DFT results

Ag₄Sn₃Se₅ (#166) by DFT-PBE -> cell volume per atom 25 Å^3/atom
Hf5Ge3Te4 (P-3m1) by r2SCAN+rVV10 -> cell volume per atom 25 Å^3/atom
Ca₃Mg₅Si₄O₁₆ (#6) by DFT (r2SCAN) -> cell volume per atom 12 Å^3/atom
Lu₂SbSe₂I₅ (#6) by rev-vdW-DF2 -> cell volume per atom 39 Å^3/atom
Cu₂ZnTcO₆ (#2) by r2SCAN+rVV10 -> cell volume per atom 11 Å^3/atom
Mg(BF4)2 (P-3m1) by vdW-DF-cx -> cell volume per atom 12 Å^3/atom
Cr23C6-type Fe₂₃B₆ (#225) by DFT (r2SCAN) -> cell volume per atom 10 Å^3/atom [observed: volume = 10.74 Å³/atom (diffraction)]
K₃TbAs₂ (#164) by r2SCAN+rVV10 -> cell volume per atom 43 Å^3/atom
PaN₂ (#14) by DFT (r2SCAN) -> cell volume per atom 14 Å^3/atom
MnIn₂Cl₄ (#139) by r2SCAN+U+rVV10 -> cell volume per atom 28 Å^3/atom
ScMo₂Al₄ (#139) by DFT (r2SCAN) -> cell volume per atom 16 Å^3/atom
TlGaO₂ (#46) by DFT (r2SCAN) -> cell volume per atom 16 Å^3/atom